Calculated properties

Q: What does DFT (r2SCAN) give for GaAu3Sc4 in R-3m?
A: The mean atomic volume is 19 Å³/atom.

Task: estimate the DFT (r2SCAN) result for V3C in Pmmn.
Answer: mean atomic volume 12 Å³/atom

Task: estimate the DFT (r2SCAN) result for Mo2CaSi2C in P4/mmm.
Answer: mean atomic volume 16 Å³/atom

Q: What does r2SCAN+rVV10 give for Nb6ErCsBr18 in P-31c?
A: The mean atomic volume is 28 Å³/atom.

Q: What does DFT (r2SCAN) give for Tm4Si2O7S3 in I4_1/amd?
A: The mean atomic volume is 14 Å³/atom.
In experiments on it, the volume is 14.05 Å³/atom (diffraction).

Task: estimate the DFT (r2SCAN) result for TlP2IO8 in C2/m.
Answer: mean atomic volume 16 Å³/atom

Q: What does DFT (r2SCAN) give for Al2Cu4Ca3 in C2/m?
A: The mean atomic volume is 20 Å³/atom.

Q: What does r2SCAN+rVV10 give for Bi2In2Au2Pt in C2/m?
A: The mean atomic volume is 24 Å³/atom.